{"formula": "F4 K1 La1", "sg": "I4_1/amd", "xc": "PBE", "total magnetic moment per atom [μB/atom]": 0.0}
{"formula": "B4 Cr1 Dy1", "sg": "Pbam", "xc": "PBEsol", "remark": "4f moments left out", "highest magnetic moment on any atom [μ_B]": 0.72, "magnetic polarization J [T]": 0.00, "min(E_non-FM) − EFM [meV per magnetic atom]": -20}
{"formula": "O3 Ta1 Yb1", "sg": "Pnma", "xc": "r2SCAN", "crystal density [g cm⁻³]": 10.94, "cohesive energy Ec [eV atom⁻¹]": 6.74, "DOS at EF [per eV per atom]": 0.43}
{"formula": "SrBr2", "sg": "C2/m", "xc": "AFQMC on the volume (against r2SCAN)", "auxiliary-field quantum Monte Carlo correction to the volume [%]": -4.3}
{"formula": "As12 La1 Re4", "sg": "Im-3", "xc": "r2SCAN", "crystal density [g cm⁻³]": 8.99, "decomposition energy (negative if stable) [meV/atom]": 91, "cohesive energy Ec [eV atom⁻¹]": 4.24, "DOS at EF [per eV per atom]": 0.51}
{"formula": "B1 Fe2 O4", "sg": "Pnma", "xc": "r2SCAN", "cell volume per atom [Å³/atom]": 10, "lab value": "B1 Fe2 O4 (P21/c): volume 9.83 Å³/atom (diffraction)"}
{"formula": "F9 K3 N2", "sg": "R32", "xc": "HSE06", "computed Eg [eV]": 6.4}
{"formula": "F2 I2 Sn1", "sg": "R3", "xc": "HSE06", "computed Eg [eV]": 1.4}
{"formula": "Mg1 N4 Nb2", "sg": "Cc", "case": "compare: mixture", "xc": "RPBE against the same mixture", "E_RPBE(compound) − E_RPBE(competing-phase mixture) [meV/atom]": 12}
{"formula": "TiMnAs", "sg": "P-62m", "xc": "r2SCAN+rVV10", "cell volume per atom [Å³/atom]": 15}
{"formula": "K3 Li1 O6 Pt2", "sg": "C2/m", "case": "NSP calculation", "xc": "PBE", "cell volume per atom [Å³/atom]": 13}
{"formula": "Na5Cu3Au2O10", "sg": "C2/m", "xc": "HSE06", "computed Eg [eV]": 2.4}